## CdZn2SSe2 (Cm)
DFT (PBEsol) results
volume: 23.0 Å³/atom

## SbS (P-3m1)
r2SCAN+D3(BJ) results
volume: 25.6 Å³/atom

## β-trimagnesium diarsenide
BEEF-vdW results
volume: 21.8 Å³/atom
experimental value: Mg3As2 (Pn-3m): volume = 22.70 Å³/atom (diffraction)

## tetragonal Y₃Si₂ (P4/mbm)
r2SCAN+SOC results
volume: 23.9 Å³/atom

## monoclinic ZrPt₂S₂Se₄ (Cm)
optB88-vdW results
volume: 22.4 Å³/atom

## rutile VO2 (P42/mnm), +0.75% biaxial strain in the (110) plane
r2SCAN meta-GGA results
volume: 9.8 Å³/atom
experimental value: unstrained VO2 (P42/mnm): volume = 9.77 Å³/atom (diffraction)

## orthorhombic Mg₂Pd₂Ga (Immm)
HSE06 hybrid DFT results
volume: 17.5 Å³/atom

## cubic CaAuAgIn (F4̄3m)
MS1 results
volume: 21.2 Å³/atom

## monoclinic NiW₃B₄ (Cm)
DFT (PBEsol) results
volume: 9.9 Å³/atom

## 3R-tantalum(IV) selenide (R3m), at 6 GPa
BEEF-vdW results
volume: 20.6 Å³/atom
experimental value: TaSe2 (P63/mmc) at ambient pressure: volume = 21.58 Å³/atom (diffraction)

## tetragonal ordered Ba₁.₅Ca₀.₅Mg (P4/mmm)
DFT (PBEsol) results
volume: 42.9 Å³/atom

## AlB2-type ScB2 (P6/mmm)
PET-OMAD-S (machine-learned potential) results
volume: 9.8 Å³/atom
experimental value: volume = 10.08 Å³/atom (diffraction)